LDA run on cubic Ba1 I1 Na1 O6 Sr1 (space group No. 216) finished: incompressibility = 102 GPa
WC run on orthorhombic Pb5 S1 Se2 Te2 (space group No. 71), (001) surface plane, 11.0 Å thick finished: IP = 4.08 eV
PBEsol run on tetragonal strontium rhodium palladium antimonide Sr₂Rh₄PdSb₃ (space group No. 115), neutral Sr-site vacancy, pure-element reservoirs, 30-atom supercell finished: formation energy = 3.58 eV
HSE06 run on monoclinic As1 Ga2 In3 P4 (space group No. 8), Hg substituting for Ga (site 2 of 2), 1/6 substitution (remark: doubtful: it includes the strain energy of another functional's geometry) finished: substitution energy = 2.08 eV
LDA run on Ir2InGa (space group P4/mmm), (110) surface, 12.6 Å film (remark: doubtful: it includes the strain energy of another functional's geometry) finished: surface formation energy = 1.91 J/m^2
PBEsol run on orthorhombic Y₂IrCoZn intermetallic (space group No. 44) finished: average volume per atom = 18.6 Å^3/atom
PBEsol+DMFT run on tetragonal CrRh₂Sn intermetallic (space group No. 139), In substituting for Sn, 1/8 substitution finished: largest long-lived d-shell local moment in the paramagnetic state = 3.310 μ_B, largest instantaneous d-shell magnetic moment = 3.589 μ_B
LDA run on orthorhombic B3 N2 P1 (space group No. 21) finished: calculated largest gap near EF = 1.364 eV, calculated energy separation between the highest filled and lowest empty states = 1.364 eV
M06-SX run on rhombohedral tellurium(VI) oxide (TeO₃) (space group No. 167), Se substituting for O, 1/24 substitution finished: calculated largest gap near EF = 1.153 eV, calculated energy separation between the highest filled and lowest empty states = 1.028 eV; vs expt.: undoped TeO3 (VF3-type rhombohedral (phase I, beta-TeO3), R-3c): band gap 3.25 eV (powder)
r2SCAN+SOC run on tetragonal lanthanum vanadium nitride La₃V₂N₆ (space group No. 139), (101) surface plane, 7.6 Å thick finished: density of states within about 0.2 eV of the Fermi energy = 0.239 states/eV per atom
HSE06+D3 run on BiSBr (space group P21/m) finished: a = 6.206 Å, unit-cell edge length b = 4.094 Å, lattice parameter c = 7.370 Å, density = 5.693 g/cc, average nearest-neighbour interatomic distance = 2.746 Å, conventional-cell β = 90.91 degrees; vs expt.: BiSBr (Pnma): density 6.83 g/cm³ (298 K, X-ray)
PBEsol run on orthorhombic Ba2 Hf1 O1 S3 (space group No. 71), (010) surface plane, 5.0 Å thick finished: surface formation energy = 0.55 J/m^2
PBEsol run on trigonal tantalum chromium carbide Ta₂CrC₃ (space group No. 164), Cu substituting for Cr, 1/8 substitution finished: substitution energy = 3.04 eV
HSE06 run on RbMgBi (space group P4/nmm) finished: calculated direct gap Eg,dir = 0.923 eV, orientationally averaged effective hole mass (harmonic average) = 0.437 m_0
PBEsol run on orthorhombic Sr₂Pt₂GaAl intermetallic (space group No. 72) finished: frequency of the lowest Γ-point optical mode (negative values denote imaginary frequencies) = 43.42 1/cm
PBEsol run on tetragonal niobium boride Nb₃B₂ (space group No. 127), Mo substituting for Nb (6-fold site), 1/18 substitution finished: substitution energy = 0.36 eV